## KPb₂PCl₂ (P6̄m2, No. 187)
DFT (PBE) results
remark: without LO-TO splitting
maximum zone-center phonon frequency (no LO-TO splitting): 226 1/cm

## LuIn₃ (Pm3̄m, No. 221)
DFT (PBE) results
enthalpy of formation: -0.3 eV per atom

## Ba₂SbPO₆ (Fm3̄m, No. 225)
MACE-MPA-0 (machine-learned potential) results
remark: without LO-TO splitting
maximum zone-center phonon frequency (no LO-TO splitting): 648 1/cm

## PbCdSeTe (R3m, No. 160)
HSE06 hybrid DFT results
theoretical E_g^dir: 1.329 eV

## Mn₃RhN (Pm3̄m, No. 221)
r2SCAN meta-GGA results
DOS within ~0.2 eV of E_F: 1.283 states/eV per atom

## Sc₂YN₃ (P3̄m1, No. 164)
MACE-MPA-0 (machine-learned potential) results
cell volume per atom: 13 A^3/atom

## SnSi₂C₃ (P3m1, No. 156), (0001)-plane biaxial strain: -1%
PET-OMAD-S (machine-learned potential) results
strain energy per atom: 3.198 meV per atom
avg. in-plane stress (+ = tension): -4.281 GPa

## C15 Laves phase BaPd2 (Fd-3m), +1.6% biaxial strain in the (001) plane
TPSS results
remark: doubtful
DOS within ~0.2 eV of E_F: 0.220 states/eV per atom

## Pt₂Ga₃Sn (R3m, No. 160)
DFT (PBE) results
cell volume per atom: 20 A^3/atom

## SrBaHf₂O₆ (Fm3̄m, No. 225)
DFT (PBE) results
CBM effective mass: 0.48 m₀

## SnGeO2 (P4/nmm), -0.8% biaxial strain in the (001) plane
r²SCAN+rVV10 results
cell volume per atom: 15 A^3/atom

## gallium(III) antimonide, (001)-plane biaxial strain: +1.5%
vdW-DF2 results
strain energy per atom: 2.596 meV per atom
avg. in-plane stress (+ = tension): 0.814 GPa

## Mn2FeNi (P4mm), +4.5% uniaxial strain along [100]
DFT (PBEsol) results
remark: doubtful
theoretical E_gap: 0.0 eV

## Er₃V₁₁B₄ (P6/mmm, No. 191)
DFT (PBE) results
length of lattice vector a: 5.409 angstrom
unit-cell parameter c: 10.23 angstrom

## BiSbO4 (I41/a), at 7.5 GPa
AM05 results
theoretical E_gap: 2.3 eV

## spinel ZnGa2O4 (Fd-3m)
SevenNet-l3i5 (machine-learned potential) results
lowest zone-centre optic mode frequency (negative when imaginary): 115.1 1/cm

## ZnSe (F-43m), on the lattice of ZnS
DFT (PBEsol) results
remark: without LO-TO splitting
maximum zone-center phonon frequency (no LO-TO splitting): 267 1/cm
lab value: unstrained ZnSe (zinc blende, F-43m): highest zone-centre phonon 205 cm⁻¹ (powder, 300 K, Raman scattering)

## PbCd3S4 (R3m)
MACE-MPA-0 (machine-learned potential) results
enthalpy of formation: -0.6 eV per atom

## LaB₂O₄Cl (P1̄, No. 2), under 8 GPa pressure
DFT (PBEsol) results
remark: doubtful
hole effective mass (harmonic mean over directions): 1.943 m₀

## GaAlO₃ (R32, No. 155), (0001)-plane biaxial strain: -2%
HSE06@PBE results
theoretical E_g^dir: 6.283 eV
lab value: GaAlO3 (alloy, R-3c): band gap 6.45 eV (film, XPS energy-loss onset)

## AuC₆ (P6/mmm, No. 191), under 9 GPa pressure
DFT (PBEsol) results
volume change: -14.31 %

## ordered VSe₀.₅S₀.₅ (C2/m, No. 12), -2.25% uniaxial strain parallel to [010]
rev-vdW-DF2 results
DOS within ~0.2 eV of E_F: 0.982 states/eV per atom

## CoNi₃Sn₈ (P4/mmm, No. 123)
r2SCAN meta-GGA results
theoretical E_gap: 0.0 eV

## Ga₂BC₂ (I4/mmm, No. 139)
DFT (PBEsol) results
cell volume per atom: 11 A^3/atom